| compound | method | remark | highest zone-center phonon [cm⁻¹] | measured |
|---|---|---|---|---|
| tausonite (strontium titanium trioxide) | rVV10 | without LO-TO splitting | 521 | highest zone-centre phonon 546 cm⁻¹ (cubic perovskite, earlier experimental reports) |